First-principles data

[DFT-HSE06] orthorhombic Sn₂SbSe₄ (Fdd2, #43), (100) surface plane, film 10.4 angstroms in thickness: calculated Eg = 0.00 eV
[DFT-HSE06] orthorhombic Ta₆Mo₅Co (Immm, #71): calculated Eg = 0.00 eV
[HSE06+D3] niobium trisulphide-I (P-1, #2), atomically thin sheet, 1L: calculated Eg = 1.34 eV; vs lab value: bulk NbS3 (P-1): band gap 1.0 eV (photoconduction edge)
[DFT-HSE06] orthorhombic Ru₅Pt₂ (Immm, #71): calculated Eg = 0.00 eV
[DFT (LDA)] orthorhombic ScTi₃ (Pmmn, #59), (001) surface plane, film 10.4 angstroms in thickness: calculated Eg = 0.00 eV
[HISS] VW5Mo6 (Immm), (001) surface, 19.9 Å film: calculated Eg = 0.00 eV
[PBEsol+D3(BJ)] Cd3Hg2SeTe4 (Imm2) (remark: doubtful: the gap is so narrow that the bands may be crossed or inverted): calculated Eg = 0.03 eV
[BEEF-vdW] monoclinic Mg₂Cd₃Se₂Te₃ (Cm, #8), (010) surface plane, film 8.9 angstroms in thickness: calculated Eg = 1.84 eV